Simulation summary

| Formula | Space group | Case | Functional | Remark | Result | experimental value |
|---|---|---|---|---|---|---|
| LaMnSi2 | Cmcm | -3% biaxial strain in the (100) plane | PBEsol | - | lattice constant a 4.220 Å; lattice constant b 16.99 Å; lattice constant c 3.872 Å; density 5.982 g/cm³; mean distance to the nearest neighbour 2.497 Å; shortest distance from La to its first shell of neighbours 3.069 Å | LaMnSi2 (Cmcm): a = 4.191, b = 17.68, c = 4.073 Å (293 K, diffraction, on the paper's own axes) |
| Pb2CdSe2Te | #44 | - | PBEsol | doubtful: the gap is so narrow that the bands may be crossed or inverted | calculated band gap 0.08 eV | - |
| NbVO4 | #113 | ε_biax = -0.8% in the (110) plane | PBEsol | - | volume 10.6 Å³ per atom | - |
| 1T-hafnium(IV) sulfide | #164 | ε_biax = +3% in the (0001) plane | PBE+D3(BJ) | - | static dielectric constant 31.3 | unstrained HfS2 (CdI2 type, P-3m1): static permittivity = 23.1 (in the basal plane, 298 K, infrared reflectance) |
| VWO5 | I4mm | - | PBE | - | volume 16.7 Å³ per atom | - |
| Pb2TaCGe2 | #156 | - | r2SCAN | doubtful: it includes the strain energy of another functional's geometry | formation energy 0.76 eV per atom | - |
| ordered NaSn0.5Ge0.5Cl3 | #123 | under 8 GPa pressure | PET-OMAD-S (machine-learned potential) | - | volume 24.4 Å³ per atom | - |
| ordered Cd0.5Hg0.25Zn0.25Te | #156 | P3m1-ordered, unlike-pair fraction 20% | SevenNet-l3i5 (machine-learned potential) | - | volume 34.9 Å³ per atom | - |
| CdHgSe2 | P-4m2 | on the lattice of CdHgS2 | PBEsol | - | mean distance to the nearest neighbour 2.531 Å; mean distance from the Se site to its 4 nearest neighbours 2.537 Å | - |
| cubic tricesium antimonide | #225 | -3% uniaxial strain parallel to [110] | PBE | - | energy relative to the unstrained cell 1.458 meV/atom; uniaxial stress, positive in tension -0.293 GPa | - |
| cubic perovskite caesium lead fluoride | - | - | PBE | - | lattice constant a 4.900 Å; density 5.604 g/cm³; mean distance to the nearest neighbour 2.653 Å; shortest distance from Cs to its first shell of neighbours 3.465 Å; longest distance from Cs to its first shell of neighbours 3.465 Å | a = 4.81 Å (perovskite, high-temperature form), density = 6 g/cm³ |
| ordered Hf0.75Zr0.25O2 | #111 | ε_biax = -3.6% in the (001) plane | PET-MAD-S 1.6+D3(BJ) (machine-learned potential) | - | volume 10.5 Å³ per atom | - |
| ZnSiN2 (zinc silicon nitride) | #156 | -1% uniaxial strain parallel to [0001] | PBEsol | - | volume 10.4 Å³ per atom | - |
| ZnTlY3P4 | #215 | - | HSE06@PBE | - | calculated smallest direct gap 2.280 eV | - |
| PbAs2O6 | P-31m | - | PET-OMat-S (machine-learned potential) | - | volume 13.3 Å³ per atom | - |
| alpha-titanium nitride bromide | #59 | ε_biax = -1.5% in the (001) plane | PBE+D3(BJ) | - | energy relative to the unstrained cell 6.114 meV/atom; mean in-plane stress, positive in tension -3.616 GPa | - |
| Mo (molybdenum) | - | - | PBEsol | - | volume 15.4 Å³ per atom | volume = 15.58 Å³/atom (diffraction) |
| ordered W0.25Mo0.75S2 | - | 2D sheet, uniaxial ε = +1.5% along the shortest lattice translation | PBE | - | ionization potential 5.81 eV | - |
| ordered RuGe0.75Si0.25 | #146 | (11-20) in-plane biaxial strain of +2%, no out-of-plane cell relaxation | PET-MAD-S 1.6 (machine-learned potential) | - | energy relative to the unstrained cell 12.47 meV/atom; mean in-plane stress, positive in tension 6.837 GPa | - |
| ordered In0.5Ga0.5As | #8 | +2.4% uniaxial strain parallel to [100] | PBE | - | longest distance from As to its first shell of neighbours 2.721 Å; mean transverse strain -0.573 % | - |
| Sn2PbSi5 | Cm | - | r2SCAN | - | density of states within about 0.2 eV of the Fermi level 0.034 states/eV per atom | - |
| A15 vanadium-gallium | - | +1.5% uniaxial strain parallel to [001] | PET-OMat-S (machine-learned potential) | - | energy relative to the unstrained cell -0.084 meV/atom; uniaxial stress, positive in tension -0.168 GPa | - |
| In2AlN2Sb | Pm | - | PET-OMat-S (machine-learned potential) | - | lowest optical phonon at the zone centre (negative if imaginary) 25.42 cm⁻¹ | - |
| InNaI2O6 | #7 | ε_biax = -1.5% in the (001) plane | PBEsol | - | energy relative to the unstrained cell 2.437 meV/atom; mean in-plane stress, positive in tension -1.088 GPa | - |